Simulation summary

Formula	Space group	System	Theory	Remark	Result	observed
ordered Sr₀.₅Ba₀.₅Hf₀.₅Ti₀.₅O₃	P4/mmm, #123	-	HSE03	-	computed minimum direct band gap 3.156 eV	-
B4 Co3 Fe1 Y2	C222, #21	+1.2% uniaxial strain along [001]	DFT-PBEsol	-	atomic volume 11.6 Å^3/atom	-
Al1 Ga1 O3	R3̄, #148	+0.8% biaxial strain in the (0001) plane	DFT-PBE	-	lattice constant a 4.968 Å; c lattice constant 13.34 Å; mass per unit volume 5.056 g/cm³; average nearest-neighbour interatomic distance 1.908 Å; shortest center-to-vertex distance in the Ga coordination polyhedron 1.942 Å; largest Ga–ligand distance in the first coordination shell 2.136 Å	-
ordered TiTa₀.₅Nb₀.₅Ru₂	P4/mmm, #123	+2% uniaxial strain along [110]	DFT-r2SCAN	-	mean transverse strain ε_trans -0.736 %	-
ordered Sn₀.₅Ge₀.₂₅Si₀.₂₅O₂	Pm, #6	+0.5% biaxial strain in the (001) plane	HSE06@PBE	-	computed bandgap energy 2.88 eV	-
rutile PbO₂	-	-	SCAN	-	atomic volume 14.3 Å^3/atom	volume = 13.87 Å³/atom (diffraction)
fcc Fe	Fm-3m	-	DFT-r2SCAN	not the ground state; doubtful	atomic volume 12.1 Å^3/atom	volume = 11.58 Å³/atom (diffraction)
Ba1 S3 Zr1	Pnma, #62	on the lattice of BaZrSe3	DFT-PBEsol	-	Debye temperature from elastic constants 250.1 K	-
C15 ZrMo2	Fd-3m	+1.6% biaxial strain in the (001) plane	PET-OMat-S (machine-learned potential)	-	atomic volume 18.6 Å^3/atom	unstrained ZrMo2 (Fd-3m): volume = 18.15 Å³/atom (diffraction)
Li1 Na2 S6 Sc3	P2/m, #10	-	DFT-PBE	-	formation energy per atom -1.57 eV per atom	-
C1 Co3	Pnma, #62	-	DFT-PBEsol	-	atomic volume 8.7 Å^3/atom	-
Li2ScTa	Pmm2	-0.75% uniaxial strain along [100]	PET-MAD-S 1.6 (machine-learned potential)	-	strain energy per atom 0.415 meV per atom; σ (uniaxial, tension positive) -0.937 GPa	-
ordered Hf₀.₅Zr₀.₅N	P4/mmm, #123	-	PET-OMAD-S (machine-learned potential)	-	incompressibility 255 GPa	-
γ-TiAl	-	-	DFT-PBE	-	single-crystal elastic constant C13 84.25 GPa; single-crystal elastic constant C33 170.3 GPa; single-crystal elastic constant C44 112.2 GPa; VRH Poisson's ratio 0.244; polycrystalline longitudinal sound velocity 7.349 km/s; polycrystalline shear wave velocity 4.274 km/s	TiAl (γ, P4/mmm): Poisson's ratio = 0.238
C1 Ca1 O3	R3m, #160	-	MACE-MPA-0 (machine-learned potential)	without LO-TO splitting	highest phonon wavenumber at q = 0 (without LO–TO splitting) 1414 cm-1	C1 Ca1 O3 (Pnma): highest zone-centre phonon = 1575 cm⁻¹ (298 K, Raman spectroscopy)
Au2 C1 S1 V1	P6̄m2, #187	on the lattice of Tl2VCS	DFT-PBE	-	average nearest-neighbour interatomic distance 2.474 Å; average of the 4 shortest interatomic distances from the Au site 2.791 Å	-
BaO	Fm-3m	on the lattice of SrO	DFT-PBE	doubtful	mean clamped-ion dielectric constant 4.383; long-wavelength index of refraction (isotropic average) 2.093	unstrained BaO (rock-salt, Fm-3m): refractive index = 1.98 (at 589 nm); unstrained BaO (rocksalt, Fm-3m): electronic permittivity = 3.83
ordered Zr₀.₅Ti₀.₅O₂	P2₁2₁2, #18	-1% biaxial strain in the (010) plane	DFT-PBE	-	lattice constant a 4.718 Å; lattice parameter b 5.178 Å; c lattice constant 5.647 Å; mass per unit volume 4.889 g/cm³; average nearest-neighbour interatomic distance 1.963 Å; shortest center-to-vertex distance in the Zr coordination polyhedron 2.031 Å	unstrained Zr0.5Ti0.5O2 (orthorhombic, Pbcn): density = 5.15 g/cm³ (theoretical density from unit cell)
PbFe2SnO6	P4/mmm	at 1.5 GPa	DFT-PBEsol	-	density of electronic states g(E) within roughly 0.2 eV on either side of the Fermi level 0.366 states/eV per atom; spin polarisation of the electronic states near the Fermi level 5.68 %; maximum spin magnetic moment on a single atom 2.589 μ_B	-
Cu2 O4 Sn1 Zn1	P4mm, #99	at 1.5 GPa	DFT-r2SCAN	-	density of electronic states g(E) within roughly 0.2 eV on either side of the Fermi level 0.264 states/eV per atom	-
Co1 Ta1 W1	P3m1, #156	-	DFT-PBEsol	-	net spin moment 0.26 μB/atom	-
Ge1 Sb2 Te4	I4̄m2, #119	-	DFT-PBE	-	formation energy per atom -0.01 eV per atom	Ge1 Sb2 Te4 (phase not stated): formation enthalpy = -92 kJ/mol
2H-WSe₂	-	-1% biaxial strain in the (0001) plane	PBE+D3(BJ)	-	ε⊥ (normal to the (0001) plane) 0.392 %	-
C1 Mo1 Si1 Ta1	R3m, #160	+1.6% biaxial strain in the (0001) plane, other dimensions held	DFT (LDA)	-	density of electronic states g(E) within roughly 0.2 eV on either side of the Fermi level 0.823 states/eV per atom; average Fermi velocity 3.595 10⁵ m/s	-
Cu1 S1	P4₂/mmc, #131	+1% biaxial strain in the (001) plane	DFT-PBEsol	doubtful	direction-averaged in-plane stress σip (positive for tension) 0.944 GPa	-
Co3 Nb1	Pm3̄m, #221	on the lattice of NbIr3	PET-OMat-S (machine-learned potential)	without LO-TO splitting	highest phonon wavenumber at q = 0 (without LO–TO splitting) 132 cm-1	-
Si2N2O	Cmc21	+2% uniaxial strain along [100], other dimensions held	HSE06@PBE	-	computed minimum direct band gap 6.161 eV	-
In5P2As3	R3m	+0.75% biaxial strain in the (11-20) plane	PET-OMAD-S (machine-learned potential)	-	atomic volume 27.3 Å^3/atom	-
monoclinic ZrO₂	-	-	SevenNet-0 (machine-learned potential)	-	atomic volume 12.2 Å^3/atom	volume = 11.88 Å³/atom (diffraction)
Cl2 P1 Sb1 Sn2	-	nanosheet, on the lattice of Sn2AsPCl2	r2SCAN+SOC	-	computed bandgap energy 1.07 eV	-
Pb2ZrTiO6	Pmm2	-	SCAN	-	computed minimum direct band gap 2.718 eV	-
Al2 O4 Pb1	Ama2, #40	-	DFT-PBEsol	-	mass per unit volume 5.437 g/cm³; average nearest-neighbour interatomic distance 1.838 Å; lattice constant a 8.466 Å; lattice parameter b 9.210 Å; c lattice constant 5.095 Å; average of the 4 shortest interatomic distances from the Al site 1.765 Å	a = 8.458, b = 9.234, c = 5.07 Å (diffraction, on the paper's own axes); Al2 O4 Pb1 (P21): density = 5640 kg/m³, or 5.64 g/cm³